Simulation summary

A sheet of GaS was studied in GGA-PBEsol, where its ionization energy equals 6.2 eV.
Ba$_2$TiSnO$_6$ (P4/mmm) (ε$_{biax}$ = +3% in the (110) plane) was studied in PW91, where its ΔE vs. the undeformed cell equals 20.97 meV per atom and its average of the two in-plane principal stresses (tension taken as positive) equals 7.566 GPa.
Within PBE+U, MgNiF$_4$ (Cmmm) is found to have a V/N of 12 A^3/atom.
Within GGA-PBE, Co3PdSi4 (R3) is found to have a formation energy of -0.5 eV/atom.
La$_2$Mn$_{10}$Ni (I4/mmm) was studied in GGA-PBE, where its formation energy equals 0.3 eV/atom.
Within GGA-PBE, K$_2$Ta$_2$P$_3$Cl$_3$ (Amm2) is found to have an electronic density of states near the Fermi level (within about 0.2 eV) of 0.330 states/eV per atom.
Within WC, Pd$_4$GeSi$_3$ (Pm) (in the Ni$_4$GeSi$_3$ lattice) is found to have an electronic density of states near the Fermi level (within about 0.2 eV) of 0.182 states/eV per atom.
Within GGA-PBE, BaSrHfSnO$_6$ (F$\bar{4}$3m) (under uniaxial strain of +1.5% in the [110] direction) is found to have a V/N of 14 A^3/atom.
Within PET-MAD-S 1.6+D3(BJ) (machine-learned potential), gamma-gallium(II) selenide (R3m) (ε$_{biax}$ = +2% in the (0001) plane) (remark: without LO-TO splitting) is found to have a highest phonon wavenumber at q = 0 (without LO–TO splitting) of 298 cm-1. When unstrained GaSe (γ, R3m) is measured, the highest zone-centre phonon is 307.4 cm⁻¹ (single crystal, 298 K, A1 mode, Raman scattering).
Within LDA, a 2D sheet of iridium dioxide is found to have a work function Φ of 6.6 eV.
Within GGA-PBE, L12 trinickel aluminide (at 8 gigapascals) is found to have an electronic density of states near the Fermi level (within about 0.2 eV) of 0.874 states/eV per atom, a Fermi-surface average of v$_F$ of 2.423 10⁵ m/s, a DOS spin polarization near E$_F$ of -33.94 % and a maximum site-projected spin moment of 0.232 μ_B. Experiment gives Ni3Al (cubic Cu3Au type (L1_2), Pm-3m) at ambient pressure an ordered moment of 0.075 μB (for Ni, magnetisation).
Within PET-MAD-S 1.6 (machine-learned potential), ZrWSiN (R3m) (at 5 gigapascals) (remark: doubtful: it relaxed to a cell whose proportions differ from the given one's by over 8%) is found to have a V/N of 14 A^3/atom.
YLu$_3$Ni$_4$Sb$_4$ (P$\bar{4}$3m) (at 12 gigapascals) was studied in LDA (remark: doubtful: the gap is so narrow that the bands may be inverted), where its CBM effective mass equals 0.66 m₀.
Within WC, TiCu$_3$O$_4$ (P2/m) (at 1.5 gigapascals) is found to have an electronic density of states near the Fermi level (within about 0.2 eV) of 0.149 states/eV per atom, a DOS spin polarization near E$_F$ of -35.67 % and a maximum site-projected spin moment of 0.522 μ_B.
Cu2S (Pn-3m) was studied in GGA-PBE (remark: doubtful), where its longitudinal acoustic velocity (polycrystalline average) equals 4.002 km/s, its polycrystalline transverse sound velocity equals 0.743 km/s and its Θ$_D$ (elastic) equals 92.96 K. When Cu2S (α, orthorhombic) is measured, the Debye temperature is 300 K.
Within PW91, AuIn2 (R3m) is found to have an electronic density of states near the Fermi level (within about 0.2 eV) of 0.437 states/eV per atom and a Fermi-surface average of v$_F$ of 10.59 10⁵ m/s.
molybdenum mononitride (I4/mmm) was studied in r2SCAN+D3(BJ), where its formation energy equals -0.3 eV/atom. In experiments on MoN (phase not stated), the formation enthalpy is -0.369 eV/atom.
SnZn$_2$O$_3$ (Cm) was studied in GGA-PBEsol, where its calculated band gap E$_g$ equals 1.2 eV.
α-quartz silicon dioxide (ε$_{biax}$ = +3% in the (11$\bar{2}$0) plane) was studied in non-SCC DFTB (tight binding), where its V/N equals 13 A^3/atom. As measured, unstrained SiO2 (P3221) has a volume of 13.03 Å³/atom (diffraction).
Within GGA-PBEsol, CdZnSeTe (P3m1) (ε$_{biax}$ = +2.25% in the (11$\bar{2}$0) plane) is found to have a harmonic mean of the directional hole effective masses of 0.123 m₀.
Within PW91, Co$_2$Ni$_2$GeSi$_3$ (Pm) is found to have a formation energy of -0.4 eV/atom.
CaMgCuS3 (P-6) was studied in GGA-PBE, where its electronic density of states near the Fermi level (within about 0.2 eV) equals 0.524 states/eV per atom.
Within r²SCAN, K$_3$CrF$_7$ (P4/mbm) (moments aligned ferromagnetically) is found to have a maximum site-projected spin moment of 1.637 μ_B.
La$_2$NiSiO$_6$ (P4/mmm) was studied in GGA-PBEsol (remark: not the ground state), where its V/N equals 11 A^3/atom.